GaAlAsSb (R3m), at the lattice parameters of GaAlPSb / PET-OMat-S+D3(BJ) (machine-learned potential) (remark: without LO-TO splitting) / highest optical phonon frequency at Γ 361 cm⁻¹
SiGe (R-3m) / GFN1-xTB (tight binding) (remark: without LO-TO splitting) / highest optical phonon frequency at Γ 389 cm⁻¹; vs observed: Si0.5Ge0.5 (diamond-type random alloy, Fd-3m): highest zone-centre phonon 490 cm⁻¹ (film, 300 K, Raman scattering)
CsRbYTlCl6 (F-43m) / rev-vdW-DF2 (remark: without LO-TO splitting) / highest optical phonon frequency at Γ 289 cm⁻¹
Al2SeS (P-6m2) / LDA (remark: without LO-TO splitting) / highest optical phonon frequency at Γ 487 cm⁻¹